Simulation summary

We ran BLYP on orthoferrite ytterbium ferrite and found that its spin moment of Yb is 0.53 μB and its spin moment of Fe is 2.62 μB.
When pyrochlore KOs2O6 is calculated with r2SCAN+D3, the formation energy is -1.32 eV/atom.
When wurtz-kesterite Li2ZnSnSe4 is calculated with LDA, the formation energy is -0.79 eV/atom.
We ran HSE06+D3 on 2H-tin disulfide and found that its volume is 21.8 Å³/atom.
When Co2SiO4 (Pnma) is measured, the Debye temperature is 551 K (300 K, from elastic constants, derived from measured elastic moduli at T). When α-cobalt orthosilicate is calculated with PBE0, the Debye temperature is 563 K.
When barium manganese fluoride [#36] is calculated with r2SCAN, the cohesive energy is 4.99 eV per atom.
Experimentally, PtHg2 (P4/mmm) has a Debye temperature of 167 K (tetragonal, from recoil-free fraction, two-phase HgPt + Hg2Pt sample, 199Hg Mössbauer spectroscopy). We ran PBE on PtHg2 [P4/mmm] and found that its longitudinal speed of sound is 2.90 km/s, its transverse speed of sound is 1.35 km/s and its Debye temperature is 155 K.
In experiments on V5O9 (P-1), the volume is 9.99 Å³/atom (diffraction). We ran RPBE on Magnéli phase V5O9 [P-1] and found that its volume is 10.4 Å³/atom.
Experimentally, SbSeI (Pnma) has a band gap of 1.61 eV (SbSI type). When antimony selenoiodide [#62] (on the r2SCAN+rVV10 structure) is calculated with TASK, the calculated band gap is 2.12 eV.
When Cs2CuCl4 [Pnma] is calculated with vdW-DF-cx, the elastic constant C33 is 24.2 GPa, the elastic constant C44 is 1.9 GPa and the elastic constant C66 is 3.8 GPa.
In experiments on HfO2 (P21/c), the formation enthalpy is -1145 kJ/mol (298 K, Barin thermochemical tables). When monoclinic hafnium oxide [#14] is calculated with PET-MAD (a learned potential that was trained on r2SCAN), at its own relaxed structure and not DFT's, the formation energy is -3.81 eV/atom.
We ran r2SCAN on 2H-tungsten diselenide [#194] and found that its highest phonon at Γ with LO-TO splitting is 308 cm⁻¹.
Experimentally, TmTe (Fm-3m) has a volume of 27.67 Å³/atom (diffraction). When NaCl-type thulium monotelluride (4f electrons in the valence) is calculated with RPBE, the volume is 32.8 Å³/atom.
We ran RPBE on RbCuZrSe3 [#63] and found that its volume is 27.6 Å³/atom.
When NaBaP3O9 [#19] is calculated with rev-vdW-DF2, the calculated least direct gap is 5.43 eV.
In the lab, Hg3Se2Br2 (C2/m) shows a band gap of 2.22 eV (direct). When Hg3Se2Br2 [#12] (on the r2SCAN+rVV10 structure) is calculated with G0W0@r2SCAN, the calculated band gap is 2.70 eV.
In experiments on BaNiF4 (Cmc21), the ordered moment is 1.96 μB (for Ni, 4.2 K, powder neutron diffraction). When BaNiF4 [Cmc21] is calculated with PBE, the spin moment of Ni is 1.59 μB.
As measured, AgCl (Fm-3m) has a static permittivity of 11.2 (298 K). When rock-salt AgCl [Fm-3m] is calculated with r2SCAN+D4, the static dielectric constant is 10.3.
When L12 TaRh3 [Pm-3m] is calculated with vdW-DF2, the formation energy is -0.56 eV/atom.
When Na2Ti2As2O [#139] is calculated with PBE, the spin moment of Ti is 0.34 μB.
In experiments on SnF4 (I4/mmm), the volume is 13.01 Å³/atom (diffraction). When tin(IV) fluoride [#139] is calculated with r2SCAN+D4, the volume is 12.9 Å³/atom.
When Na2ZnGe2Se6 [#140] is calculated with SCAN, the formation energy is -0.70 eV/atom.
As measured, Cs2ZnGe3S8 (phase not stated) has a band gap of 3.32 eV. When Cs2ZnGe3S8 [P21/c] (on the r2SCAN+rVV10 structure) is calculated with G0W0@HSE06 (remark: it relaxed far from the starting structure), the calculated band gap is 4.17 eV.
Measurements on Fe2B (I4/mcm) find a = 5.1 Å (tetragonal). We ran PBE+D3 on tetragonal diiron boride and found that its lattice constant a is 5.006 Å and its lattice constant c is 4.183 Å.